When the (123̄1) face of SnTe₂ (P3̄m1) is calculated with rev-vdW-DF2, the work function is 4.87 eV.

We ran HSE06 on Sr3Ir2O7 (P2/c) and found that its calculated least direct gap is 1.34 eV. In the lab, Sr3Ir2O7 (I4/mmm) shows a smallest direct gap of 0.3 eV (single crystal, 10 K, optical conductivity from ab-plane reflectivity).

When the (101̄0) face of 2H delafossite CuCoO₂ (NSP calculation) is calculated with r2SCAN+U, the ionization energy is 5.42 eV.

When Hf₂MnCd₂ (I4/mmm) is calculated with r2SCAN, the calculated band gap is 0.00 eV.

When Cd₂ZnBeSe₄ (I4̄) is calculated with the study of doping limits (r2SCAN, against HSE06's band edges), the p-type doping limit above the valence-band top is -0.28 eV, the n-type doping limit below the conduction-band bottom is -0.22 eV and the higher doping limit is -0.22 eV.

When KPt₅Si₃ (C2) is calculated with a learned potential, on a structure that the potential relaxed and DFT didn't, the volume by a learned potential, on a structure that it relaxed and DFT didn't is 18.55 Å³ per atom, the formation energy by a learned potential, on a structure that it relaxed and DFT didn't is -0.288 eV per atom and the energy above rivals by a learned potential, on a structure that it relaxed and DFT didn't is 316 meV per atom.

We ran the study of doping limits (r2SCAN+rVV10, against HSE06's band edges) on InTe (P2/m) and found that its p-type doping limit above the valence-band top is -0.13 eV.

When K2NiF4-type Pr₂NiO₄ is calculated with HSE06 (remark: 4f levels left out), the calculated band gap is 2.34 eV.

We ran r2SCAN on CsSrRuIr₃Si₂As₂ (Pmm2) and found that its volume is 21.2 Å³/atom.

We ran RPA, on RPBE's structures on the (011) face of SrCu₆In₆ (Immm) (remark: relaxed again to a volume 8% larger than its try's) and found that its adsorption energy of CO in the RPA is -0.64 eV.

We ran r2SCAN on schafarzikite-type ZnSb₂O₄ and found that its shear modulus is 18 GPa and its Young's modulus is 49 GPa.

We ran HSE06 on ScIn₃O₆ (Ia3̄) and found that its volume is 12.8 Å³/atom.